Calculated properties

TeO2 [Aea2, No. 41]
functional: HSE06+D3(BJ)
remark: doubtful
calculated band gap: 0.52 eV
observed: TeO2 (α, P41212): optical gap 3.75 eV

CsCl-type CsI [Pm-3m, No. 221], under 2 GPa pressure
functional: r²SCAN0
calculated band gap: 5.96 eV
observed: CsI (Pm-3m) at ambient pressure: band gap 6.2 eV

HfTiVN3 [P3m1]
functional: PBEsol+DMFT
calculated band gap: 0.00 eV

W2RhC (tungsten rhodium carbide) [P6_3/mmc, No. 194]
functional: HSE06
calculated band gap: 0.00 eV